{"compound": "InSc2AlSb4", "space_group": "R3m", "system": "on the lattice of InGa2AlSb4", "method": "HISS", "theoretical band gap [eV]": 1.19}
{"compound": "InHf₅", "space_group": "P4/mmm, tetragonal", "system": "at the lattice parameters of Nb₅In", "method": "DFT-LDA", "density of states within about 0.2 eV of the Fermi level [states/eV per atom]": 1.220}
{"compound": "Ca₃PBr₃", "space_group": "Pm3̄m, cubic", "system": "uniaxial strain ε = -0.5% along [001]", "method": "r²SCAN", "energy relative to the unstrained cell [meV/atom]": 0.207, "uniaxial stress, positive in tension [GPa]": -0.465}
{"compound": "Sn₂CdBeSb₄", "space_group": "I4̄, tetragonal", "method": "HSE", "theoretical band gap [eV]": 0.53}
{"compound": "PdWNbZr", "space_group": "Immm, orthorhombic", "system": "+2% [010] uniaxial strain, lateral dimensions fixed", "method": "r²SCAN", "density of states within about 0.2 eV of the Fermi level [states/eV per atom]": 0.817, "energy relative to the unstrained cell [meV/atom]": 5.037, "uniaxial stress, positive in tension [GPa]": 4.351}
{"compound": "AlMo₂", "space_group": "P6₃/mmc, hexagonal", "method": "GGA-PBEsol", "resistivity times mean free path, ρλ (along c) [10⁻¹⁶ Ω m²]": 9.757}
{"compound": "BeNaSb", "space_group": "P6̄m2, hexagonal", "method": "r²SCAN", "energy of formation [eV per atom]": -0.27}
{"compound": "GaZnSr", "space_group": "Imm2, orthorhombic", "method": "GGA-PBEsol", "volume [Å³ per atom]": 22.7}
{"compound": "SrSeO4", "space_group": "I41/a", "system": "-2.25% biaxial strain in the (001) plane", "method": "GGA-PBEsol", "theoretical band gap [eV]": 3.74}
{"compound": "Pb₂SrO₂I₂", "space_group": "C2/m, monoclinic", "system": "(001) plane strained biaxially by +2%", "method": "r2SCAN+rVV10", "volume [Å³ per atom]": 28.8}
{"compound": "VLiMgO₄", "space_group": "Cmcm, orthorhombic", "system": "5 GPa", "method": "MN12-L", "theoretical band gap [eV]": 4.04, "expt.": "VLiMgO4 (Cmcm) at ambient pressure: band gap 3.43 eV (powder, UV-Vis diffuse reflectance)"}
{"compound": "ZrHfCSe", "space_group": "P6₃mc, hexagonal", "method": "HSE", "remark": "doubtful: it includes the strain energy of another functional's geometry", "energy of formation [eV per atom]": -1.36}
{"compound": "ordered Mg₀.₂₅Cd₀.₇₅Se₀.₂₅Te₀.₇₅", "space_group": "R3m, rhombohedral", "system": "applied [112̄0]–[0001] shear of +3.6%", "method": "PET-OMat-S (machine-learned potential)", "remark": "without LO-TO splitting", "top optical phonon [cm⁻¹]": 244}
{"compound": "EuIr2Ge2", "space_group": "Fmmm", "method": "MACE-MPA-0 (machine-learned potential)", "volume [Å³ per atom]": 18.9}
{"compound": "PdV₂", "space_group": "Fd3̄m, cubic", "method": "MEAM (force field)", "bulk modulus [GPa]": 187}
{"compound": "YSc2AlN4", "space_group": "R-3m", "system": "-0.8% biaxial strain in the (10-10) plane", "method": "PET-OMat-S (machine-learned potential)", "energy relative to the unstrained cell [meV/atom]": 1.849, "mean in-plane stress, positive in tension [GPa]": -3.240}